DFT results

DFT-LDA gives Pb$_{2}$SSe$_{3}$Sn$_{2}$ [I4/mmm] (external pressure of 2 GPa) a cell volume per atom of 25 Å^3/atom.
DFT (PBEsol) gives Co$_{2}$InZr$_{2}$ [P4/mbm] (+3% [100] uniaxial strain) a cell volume per atom of 17 Å^3/atom.
optB88-vdW predicts that MoNbS$_{3}$Se [P3m1] has a cell volume per atom of 20 Å^3/atom.
DFT (PBE) gives Al$_{3}$As$_{2}$In$_{3}$PSb$_{3}$ [Cm] (external pressure of 0.5 GPa) a cell volume per atom of 29 Å^3/atom.
EAM (force field) predicts that AlCuNi [P3m1] (remark: doubtful: it relaxed to a cell whose proportions differ from the given one's by over 8%) has a cell volume per atom of 13 Å^3/atom.
DFT-LDA predicts that 8H-zinc sulfide (external pressure of 4 GPa) has a cell volume per atom of 18 Å^3/atom. Measurements on ZnS (8-layer polytype, P63mc) at ambient pressure find a volume of 19.71 Å³/atom (diffraction).
optB88-vdW predicts that PbSnSSe [R3m] (+2% biaxial strain in the (0001) plane) has a cell volume per atom of 29 Å^3/atom.
PET-OMat-S (machine-learned potential) gives Co$_{3}$PtS$_{2}$Sn [R-3m] (+0.8% [0001] uniaxial strain) a cell volume per atom of 15 Å^3/atom.
DFT (PBEsol) predicts that cubic CaTiO3 [Pm-3m] has a cell volume per atom of 11 Å^3/atom. In the lab, CaTiO3 (Pnma) shows a volume of 11.17 Å³/atom (298 K, diffraction).
MACE-MPA-0 (machine-learned potential) predicts that IO$_{4}$Rb [F-43m] has a cell volume per atom of 25 Å^3/atom. In the lab, IO4Rb (I41/a) shows a volume of 19.04 Å³/atom (diffraction).
DFT (PBEsol) gives barium aluminum tantalate [P4/mmm] (+2% (001) biaxial strain) a cell volume per atom of 13 Å^3/atom.
rev-vdW-DF2 predicts that lithium metaarsenite [P4mm] has a cell volume per atom of 12 Å^3/atom.
DFT (PBEsol) predicts that Ni [Fm-3m] (no spin) has a cell volume per atom of 10 Å^3/atom. Measurements on Ni (Fm-3m) find a volume of 10.94 Å³/atom (diffraction).
MACE-MPA-0 (machine-learned potential) gives Al$_{2}$InO$_{6}$Sc [P-3m1] a cell volume per atom of 11 Å^3/atom.
DFT (PBE) predicts that rhombohedral AlBiO$_{3}$ [R3c] (external pressure of 3 GPa) has a cell volume per atom of 11 Å^3/atom.
DFT (PBEsol) predicts that AsIn$_{4}$P$_{2}$Sb [P-4m2] (external pressure of 2 GPa) has a cell volume per atom of 27 Å^3/atom.
PET-MAD-S 1.6 (machine-learned potential) gives K$_{4}$S$_{4}$Sn [P-43m] (-0.75% (001) biaxial strain) a cell volume per atom of 30 Å^3/atom.
RPBE+D3 gives indium antimonide-I a cell volume per atom of 36 Å^3/atom. Experimentally, it has a volume of 33.98 Å³/atom (diffraction).
r2SCAN+D3(BJ)-ATM predicts that BST50 [R3m] (+2% (0001) biaxial strain) has a cell volume per atom of 13 Å^3/atom.
vdW-DF-cx predicts that SSeW [P-3m1] has a cell volume per atom of 19 Å^3/atom.
PW91 gives Pb2ZrSnO6 [R3m] a cell volume per atom of 15 Å^3/atom.
WC gives Si$_{2}$VZr [P2$_{1}$/m] a cell volume per atom of 15 Å^3/atom.
MACE-MPA-0 (machine-learned potential) predicts that CdMg2ZnO4 [Pm] has a cell volume per atom of 13 Å^3/atom.
DFT (PBEsol) gives Ag$_{2}$CuSn [Pmm2] (-0.8% (001) biaxial strain) a cell volume per atom of 17 Å^3/atom.
DFT (PBE) predicts that InGaSeTe [Fmmm] has a cell volume per atom of 29 Å^3/atom.
DFT (PBEsol) predicts that zinc-blende gallium nitride has a cell volume per atom of 11 Å^3/atom. Experimentally, GaN (P63mc) has a volume of 11.52 Å³/atom (diffraction).
DFT (PBEsol) gives OP$_{2}$V$_{4}$ [P-6m2] a cell volume per atom of 13 Å^3/atom.
DFT (PBE) predicts that BaHfO$_{6}$SrTi [Pmm2] has a cell volume per atom of 14 Å^3/atom.
WC predicts that MnZn3 [Pm-3m] (remark: not the ground state) has a cell volume per atom of 13 Å^3/atom. In experiments on it, the volume is 14.38 Å³/atom (diffraction).
MACE-MPA-0 (machine-learned potential) gives CIn$_{2}$S [P3m1] (-1% (0001) biaxial strain) a cell volume per atom of 21 Å^3/atom.
RPBE predicts that Ni$_{4}$PtSi$_{3}$ [R3] has a cell volume per atom of 12 Å^3/atom.
rev-vdW-DF2 gives MoSe$_{2}$Te$_{2}$W [P3m1] a cell volume per atom of 23 Å^3/atom.